First-principles data

Crystal  Symmetry  System  Functional  E_vac − EF [eV]  experimental value
Sc3IrZn2  Cmmm  (130) surface, ending in IrZn2 over 3 Sc  DFT (r2SCAN)  4.12  -
NdRh2B2C  I4/mmm  (101) surface, ending in Nd over Rh  DFT (r2SCAN)  2.75  -
Nb₅Ge  No. 65  (001) surface, outermost layer 3 Nb, subsurface Nb₂Ge  DFT (r2SCAN)  4.24  -
Sr3Zn3In  Cmcm  (001) surface, ending in SrZn over Sr  DFT (r2SCAN)  2.74  -
D022 titanium trialuminide  No. 139  (001) surface, outermost layer 2 Al, subsurface TiAl  DFT (r2SCAN)  4.23  -
vanadium aluminium carbide MAX phase  -  (101̄1) surface, outermost layer C, subsurface Al  DFT (r2SCAN)  4.73  -
Cu₂SnO₃  No. 44  (132) surface, outermost layer SnO (out of SnO₂), subsurface CuO  DFT (r2SCAN)  4.83  -
Sc₃O  No. 193  (0001) surface, outermost layer O, subsurface 3 Sc  DFT (r2SCAN)  3.68  -
MgZr₆N  No. 2  (031) surface, outermost layer 3 Zr, subsurface MgN  DFT (r2SCAN)  3.16  -
GaRuO₄  No. 14  (111̄) surface, outermost layer O, subsurface GaRuO₂  DFT (r2SCAN)  6.67  -
Ni₄Sn₃Sb  No. 25  (011) surface, outermost layer Sn, subsurface 2 Ni, Sn and Sb  DFT (r2SCAN)  4.53  -
TbRuB₂  No. 62  (001) surface, outermost layer Ru, subsurface Tb  DFT (r2SCAN)  3.02  -
DyCoC  No. 131  (001) surface, outermost layer Dy, subsurface CoC  DFT (r2SCAN)  3.31  -
B2 nickel monoaluminide  -  (111) surface, outermost layer Ni, subsurface Al  DFT (r2SCAN)  4.45  NiAl (CsCl structure (B2), Pm-3m): work function = 4.81 eV ((110) face, photoemission low-energy cutoff)
ordered AgTe₀.₅Se₁.₅  No. 9  (001) surface, outermost layer a half layer of Se, subsurface Ag₂Te  r2SCAN+rVV10  4.99  -
HgSnSe  Cmme  (111) surface, ending in Sn over Se  r2SCAN+rVV10  4.08  -
SmAgSi  No. 189  (112̄1) surface, outermost layer AgSi, subsurface Sm  DFT (r2SCAN)  3.63  -
BaCa2Mg9  R-3m  (0001) surface, ending in 3 Mg over BaMg2  DFT (r2SCAN)  3.87  -
Zr₅AlPb₃  No. 193  (101̄1) surface, outermost layer a half layer of Pb, subsurface Zr  DFT (r2SCAN)  3.78  -
L12 ScPt3  Pm-3m  (110) surface, ending in ScPt over 2 Pt  DFT (r2SCAN)  3.63  -
ErPtAl  Pnma  (101) surface, ending in ErPt over Er  DFT (r2SCAN)  3.23  -
YbIrIn₅  No. 123  (100) surface, outermost layer YbIrIn₂, subsurface 3 In  DFT (r2SCAN)  3.99  -
Cu3FeS4  I-42m  (112) surface, ending in 0.5 S (out of 4 S) over Cu3Fe  DFT (r2SCAN)  5.76  -
Ca₂Mg₂In₂N  No. 141  (101) surface, outermost layer Mg, subsurface CaN, Mg and In  DFT (r2SCAN)  3.00  -
LaNi₄Sn  No. 65  (001) surface, outermost layer LaNi₂, subsurface Ni₂Sn  DFT (r2SCAN)  3.15  -
Ca₂InN  No. 63  (021) surface, outermost layer a half layer of Ca, subsurface N  DFT (r2SCAN)  2.59  -
CoPt₂  No. 139  (001) surface, outermost layer Pt, subsurface Co  DFT (r2SCAN)  5.23  -
delta-tungsten mononitride  No. 187  (101̄0) surface, outermost layer W, subsurface N  DFT (r2SCAN)  4.93  WN (phase not stated): work function = 5 eV
CaHg₂  No. 191  (101̄1) surface, outermost layer Hg, subsurface Ca  DFT (r2SCAN)  3.32  -
SrAu₂ZnSn  No. 119  (001) surface, outermost layer ZnSn, subsurface Au  DFT (r2SCAN)  4.39  -
CaIrIn₂Ga₂  No. 51  (100) surface, outermost layer Ga, subsurface In  DFT (r2SCAN)  4.19  -
YCoIn5  P4/mmm  (100) surface, ending in half a plane of In over YCoIn2  DFT (r2SCAN)  4.22  -